hafnium oxide (HfO2) (space group P42/nmc, No. 137), biaxially strained by +1.5% in the (110) plane by PBE => calculated min. direct gap 4.682 eV [measured: unstrained HfO2 (phase not stated): smallest direct gap = 5.9 eV]
R-phase FeBiO3 by LDA => calculated min. direct gap 1.122 eV
potassium scandium tin oxide (KScSn2O6) (space group Amm2, No. 38), under 16 GPa by r2SCAN => calculated min. direct gap 4.256 eV
titanium tin selenide (TiSn2Se6), 2D sheet, +3% uniaxial strain along the shortest lattice vector, other dimensions fixed by PBE (remark: doubtful: the gap is so narrow that the bands may be crossed or inverted) => calculated min. direct gap 0.530 eV
barium aluminum zirconium oxide (BaAl2ZrO6) (space group R32, No. 155) by PBE0@PBE => calculated min. direct gap 5.707 eV
fergusonite TaLuO4 (space group C2/c, No. 15), -1.5% biaxial (010) strain at constant perpendicular cell length by AM05 => calculated min. direct gap 3.975 eV
copper scandium oxide (CuScO2) (space group R3m, No. 160), at the lattice parameters of CuGaO2 by r2SCAN (remark: doubtful: the gap is so narrow that the bands may be crossed or inverted) => calculated min. direct gap 0.021 eV [measured: unstrained CuScO2 (3-layer polytype, R-3m): optical gap = 3.88 eV (powder, UV-vis absorption spectra)]
ferroelectric TaLiO3, biaxially strained by -3% in the (0001) plane by PBE => calculated min. direct gap 3.913 eV [measured: unstrained TaLiO3 (R3c): smallest direct gap = 4.9 eV (298 K)]
calcium bismuth niobium oxide (Ca2BiNbO6) (space group Pmm2, No. 25) by HSE06@PBE => calculated min. direct gap 3.168 eV
scandium gallium aluminum oxide (ScGaAl2O6) (space group R3, No. 146) by GW (G₀W₀@PBE) => calculated min. direct gap 6.534 eV
indium gallium telluride (In3GaTe4) (space group P3m1, No. 156) by PBEsol+D3 => calculated min. direct gap 0.153 eV
ScAlO3 (space group Cm), -2.4% uniaxial strain along [100], other dimensions held by PBEsol => calculated min. direct gap 3.345 eV
thortveitite (Sc2Si2O7) (space group C2/m, No. 12), biaxially strained by +3% in the (001) plane by GW (G₀W₀@PBE) => calculated min. direct gap 7.092 eV
quartz-type GaAsO4 by mBJ => calculated min. direct gap 5.793 eV
lithium yttrium oxide (LiYO2) (space group I41/amd, No. 141), at the lattice parameters of LiInO2 by LDA => calculated min. direct gap 4.048 eV
rubidium platinum palladium fluoride (Rb4PtPdF12) (space group R-3m, No. 166) by HSE06 => calculated min. direct gap 3.576 eV
CdSiCS (space group P3m1, No. 156) by HSE06@PBE => calculated min. direct gap 1.755 eV
barium titanium tin oxide (Ba2TiSnO6) (space group P4/mmm, No. 123), +2.4% biaxial (001) strain at constant perpendicular cell length by PBE => calculated min. direct gap 1.957 eV
magnesium aluminum zirconium oxide (MgAl2ZrO6) (space group P4/mmm, No. 123) by PBEsol => calculated min. direct gap 2.659 eV
Cs3NbO8 (space group I-42m) by HSE06@PBE => calculated min. direct gap 5.260 eV
yttrium gallium aluminum nitride (YGaAlN3) (space group P3m1, No. 156), at the lattice parameters of InGaAlN3 by GW (G₀W₀@LDA) => calculated min. direct gap 3.186 eV
Cd6SSe5 (space group P3m1, No. 156) by HSE06+D3(BJ) => calculated min. direct gap 1.536 eV
Mo4S2SeTe5 (space group Pm, No. 6) by HSE06 => calculated min. direct gap 1.259 eV
Ba2OI2 (space group Cmmm, No. 65) by PBE => calculated min. direct gap 2.644 eV